{"compound": "rutile MgF₂", "experimental value": "highest zone-centre phonon = 515 cm⁻¹ (polarized Raman scattering at room temperature)", "method": "DFT (PBEsol)", "remark": "doubtful; without LO-TO splitting", "highest zone-center phonon frequency [cm⁻¹]": 501}